1. MoZr2N3 (molybdenum zirconium nitride) in #164, same cell size and shape as HfZr2N3: DFT-LDA theoretical VBM–CBM gap 0.00 eV
2. Sc3GaSi in Pm-3m: GGA-PBEsol theoretical VBM–CBM gap 0.00 eV
3. In3Ga4AlSb8 (indium gallium aluminum antimonide) in #6: GGA-PBEsol theoretical VBM–CBM gap 0.00 eV
4. ScZnAlO4 in R3m, -1% biaxial strain in the (0001) plane: HSE06+D3(BJ)-ATM theoretical VBM–CBM gap 5.10 eV
5. AlLaNbO6Pb in #216, -1% (111) biaxial strain: vdW-DF-cx theoretical VBM–CBM gap 0.00 eV
6. BiSbSeTe2, ultrathin sheet: DFT-LDA theoretical VBM–CBM gap 0.87 eV
7. MnIn2O4 in Fd-3m, -0.75% biaxial strain in the (001) plane: GGA-PBE theoretical VBM–CBM gap 0.18 eV
8. C2O6Sn in #21: GGA-PBE theoretical VBM–CBM gap 1.74 eV
9. HfSSe, ultrathin sheet, in-plane εxx = εyy = +1.6%: HSE06@PBE theoretical VBM–CBM gap 1.81 eV
10. O6SiSnZn2 in #146, -1.2% (0001) biaxial strain: HSE06@PBE theoretical VBM–CBM gap 4.39 eV
11. InAl3O6 in Cm, +1% biaxial strain in the (001) plane: GGA-PBE theoretical VBM–CBM gap 3.03 eV
12. YScN2 in P4/mmm, -4.5% uniaxial strain along [100]: HSE06 hybrid DFT (remark: doubtful: the step to a band edge, which was taken from another method's bands, may not hold here) theoretical VBM–CBM gap 0.68 eV
13. B4 MgO, same cell size and shape as ZnO: B3LYP theoretical VBM–CBM gap 5.84 eV [experiment: unstrained MgO (Fm-3m): band gap 7.7 eV (direct, optical)]
14. InAlO3 (indium aluminum oxide) in #155: HSE06@PBE theoretical VBM–CBM gap 3.94 eV
15. CaMn2Sb2 in P-3m1, at 4 GPa: GGA-PBE theoretical VBM–CBM gap 0.00 eV
16. Ga5AlP6 (gallium aluminum phosphide) in #156: GGA-PBEsol theoretical VBM–CBM gap 1.32 eV
17. MgZnO2 in P-6m2, -0.5% biaxial strain in the (10-10) plane: GGA-PBEsol theoretical VBM–CBM gap 1.15 eV [experiment: Mg0.5Zn0.5O (alloy): band gap 4.5 eV (film)]
18. SnSi4 (tin silicide) in #160, +0.75% (0001) biaxial strain: GGA-PBEsol (remark: doubtful: the gap is so narrow that the bands may be crossed or inverted) theoretical VBM–CBM gap 0.03 eV
19. hexagonal Cl3La: HSE06 hybrid DFT theoretical VBM–CBM gap 5.64 eV [experiment: band gap 7.0 eV]
20. HgBrI in P-4m2: HSE06 hybrid DFT theoretical VBM–CBM gap 1.80 eV [experiment: HgBrI (alloy, Cmc21): band gap 2.7 eV (approximate absorption edge from UV-vis diffuse reflectance)]
21. F2HNa in #166: HSE06@PBE theoretical VBM–CBM gap 9.09 eV
22. CsCl (cesium chloride) in #194: HSE06@PBE theoretical VBM–CBM gap 5.75 eV [experiment: CsCl (Pm-3m): band gap 8.2 eV]
23. Al7CCl12 in #148, P = 8 GPa: DFT-LDA theoretical VBM–CBM gap 0.00 eV
24. 2H-MoTe2 in P63/mmc, -2% biaxial strain in the (0001) plane: GW (G0W0@LDA) theoretical VBM–CBM gap 0.99 eV [experiment: unstrained MoTe2 (2H hexagonal, P63/mmc): band gap 0.83 eV]